Simulation summary

crystal, symmetry, case, method, result, experimental value
NiCr2O4, Fd-3m, -, DFT (PBE), lattice parameter a 8.340 angstrom; density ρ 5.192 g/cm^3; average nearest-neighbor distance ⟨d_NN⟩ 1.983 angstrom, "a = 8.309 Å (302 K, diffraction), density 5.27 g/cm³ (spinel)"
Hf1 N3 Nb1 Zr1, "I4mm, tetragonal", (001) plane strained biaxially by +1.6%, DFT (PBEsol), atomic volume 11.5 Å3/atom, -
GeSiO3, Amm2, -, DFT (PBE), conduction-band effective mass 0.57 mₑ, -
anatase-type SnO2, I41/amd, -1.2% biaxial strain in the (001) plane, PBE+D3, calculated minimum direct band gap 1.760 eV, SnO2 (P42/mnm): band gap 3.5 eV (n-type electrode)
InGa5N6, P31m, -, DFT (PBEsol), atomic volume 12.0 Å3/atom, -
Heusler MnCo2Sb, Fm-3m, -, DFT (PBE), atomic volume 13.6 Å3/atom, -
delta′-niobium mononitride, "P6_3/mmc, hexagonal", (0001) plane strained biaxially by +1.6%, DFT (r2SCAN), minimum optical phonon frequency ω_min at the Γ point (imaginary modes negative) 160.3 cm⁻¹, -
Nb1 O6 Sn1 Sr2, "P4/mmm, tetragonal", at 9 gigapascals, optB88-vdW, DOS within ~0.2 eV of E_F 0.315 states/eV per atom, -